First-principles data

Task: estimate the PET-OMAD-S (machine-learned potential) result for BaSrPBr (space group R3m).
Answer: E_f -1.60 eV per atom

Task: estimate the HSE06 result for Al3Co (space group P4/mmm).
Answer: D(E) averaged from about 0.2 eV below to about 0.2 eV above E_F 0.305 states/eV per atom, average v_F 7.896 10⁵ m/s, elastic tensor component C11 277.3 GPa, elastic tensor component C12 55.47 GPa, elastic tensor component C13 48.55 GPa and elastic tensor component C33 172.8 GPa

Task: estimate the HSE06 result for Li6AsBi (space group P-6m2).
Answer: mass per unit volume 3.705 g/cm^3, mean NN distance 2.601 Å, lattice parameter along the a axis 4.558 Å, c 8.108 Å and avg. NN distance at the Bi site (11 neighbors) 2.858 Å

Task: estimate the HISS result for Pt (platinum) (under uniaxial strain of +3% in the [001] direction, other dimensions fixed).
Answer: D(E) averaged from about 0.2 eV below to about 0.2 eV above E_F 1.319 states/eV per atom, average v_F 5.198 10⁵ m/s, strain energy 10.39 meV per atom and tension-positive uniaxial stress 8.081 GPa

Q: What does LDA give for RhAg2KF6 (space group R-3)?
A: The calculated minimum direct band gap is 1.268 eV.

Q: What does TPSS give for AuRb2Br (space group R-3m)?
A: The volume per atom is 45.1 Å^3/atom.

Q: What does LDA (VWN) give for AgCuBi (space group I4mm)?
A: The calculated E_gap is 0.00 eV.

Q: What does HSEsol give for ZnVNb6 (space group I4/mmm)?
A: The calculated E_gap is 0.00 eV.

Task: estimate the SCAN result for omega-titanium (under uniaxial strain of +1.5% in the [0001] direction, other dimensions fixed).
Answer: D(E) averaged from about 0.2 eV below to about 0.2 eV above E_F 0.869 states/eV per atom, average v_F 2.336 10⁵ m/s, strain energy 2.246 meV per atom and tension-positive uniaxial stress 3.921 GPa

Task: estimate the MACE-MPA-0 (machine-learned potential) result for TlLi2AsSe4 (space group I-42m) (remark: without LO-TO splitting).
Answer: top zone-centre optical mode 275 cm⁻¹

Task: estimate the r²SCAN result for ordered Ba0.5Ca0.5AuAg (space group P-3m1) (at a pressure of 4 GPa).
Answer: D(E) averaged from about 0.2 eV below to about 0.2 eV above E_F 0.285 states/eV per atom

Q: What does r²SCAN give for NiCo3Rh2 (space group C2/m) (+2% uniaxial deformation along [001])?
A: The lowest zone-centre optic mode frequency (negative when imaginary) is 114.0 cm⁻¹.

Task: estimate the HSE06 result for MoCr3Nb2 (space group R-3m) (-1% biaxial strain parallel to (0001)).
Answer: volume per atom 14.3 Å^3/atom

Task: estimate the HSE06 result for Al2GaBN4 (space group P3m1).
Answer: mass per unit volume 4.151 g/cm^3, mean NN distance 1.766 Å, lattice parameter along the a axis 3.001 Å, c 9.771 Å and first-shell ⟨d⟩ at the N site 1.828 Å

Q: What does PET-MAD-S 1.6 (machine-learned potential) give for Pb6SeSTe4 (space group C2/m)?
A: The transverse sound velocity v_t of the polycrystalline aggregate is 1.680 km s⁻¹ and the elastic-constant Debye temperature T_D is 174.2 K.

Q: What does PET-OMat-S (machine-learned potential) give for Zr3PtNi2Zn3 (space group P-62m)?
A: The E_f is -0.55 eV per atom.

Task: estimate the GW (G₀W₀@r²SCAN) result for Ca5AsP7 (space group Cm).
Answer: calculated E_gap 2.08 eV

Q: What does r²SCAN give for ordered AlP0.6Sb0.4 (space group R3m)?
A: The lowest zone-centre optic mode frequency (negative when imaginary) is 45.11 cm⁻¹.

Q: What does LDA give for AuRbS (space group Cmcm)?
A: The volume per atom is 27.2 Å^3/atom.
When it is measured, the volume is 29.63 Å³/atom (diffraction).

Q: What does HISS+SOC give for 1T-tin diselenide?
A: The calculated minimum direct band gap is 2.046 eV and the optical transition energy (median) is 5.232 eV.
In experiments on it, the smallest direct gap is 1.97 eV (CdI2 type, single crystal, 77 K, allowed direct transitions, optical absorption edge).

Q: What does HISS give for Fr5CuO2Te (space group P4/mmm) (-3% biaxial strain in the (110) plane, other dimensions held)?
A: The calculated minimum direct band gap is 2.032 eV.

Q: What does SOGGA give for MoTi2 (space group Fmmm)?
A: The volume per atom is 15.9 Å^3/atom.

Task: estimate the HISS result for GaRh2Ta (space group P4/mmm) (cell parameters taken from VRh2Ga).
Answer: calculated E_gap 0.00 eV

Q: What does SOGGA11 give for Ge4MgSSe4 (space group R3m)?
A: The calculated minimum direct band gap is 0.157 eV.